Calculated properties

PW91 predicts that spinel ZnGa2O4 (Fd-3m) has a computed smallest direct gap of 2.507 eV.
DFT (PBEsol) gives rhombohedral nickel monoaluminide (NiAl) (R-3m, rhombohedral) (started as C2/m) a volume of 12.2 Å³ per atom. Experiment gives NiAl (Pm-3m) a volume of 11.96 Å³/atom (diffraction).
r2SCAN meta-GGA predicts that monoclinic ordered Si0.5Ge2.5N4 (Pm, monoclinic) (+0.75% uniaxial strain along [001]) has a lattice constant a of 7.963 Å, a lattice constant b of 3.049 Å, a lattice constant c of 8.040 Å, a density of 4.952 g/cm³, a mean distance to the nearest neighbour of 1.806 Å and a shortest distance from N to its first shell of neighbours of 1.737 Å.
PW91 gives ZrAs (Fm-3m) (+1.5% biaxial strain in the (001) plane, other dimensions held) a density of states within about 0.2 eV of the Fermi level of 0.544 states/eV per atom and a mean Fermi velocity of 6.864 10⁵ m/s.
AM05 predicts that monoclinic BeCd2HgTe4 (Pm, monoclinic) (+1.5% biaxial strain in the (010) plane) has a hole mass (harmonic mean over directions) of 0.142 m_e.
DFT (PBEsol) gives CdZnAl4O8 (F-43m) a bulk modulus of 194 GPa.
DFT (PBE) gives trigonal SnPb5Si2 (P3m1, trigonal) a lattice constant a of 4.657 Å, a lattice constant c of 15.50 Å, a density of 6.905 g/cm³, a mean distance to the nearest neighbour of 2.756 Å, a shortest distance from Pb to its first shell of neighbours of 2.809 Å and a longest distance from Pb to its first shell of neighbours of 3.082 Å.
MACE-MPA-0+D3(BJ) (machine-learned potential) gives CaMg2Bi2 (P-3m1) a volume of 29.2 Å³ per atom. In the lab, it shows a volume of 29.57 Å³/atom (173 K, diffraction).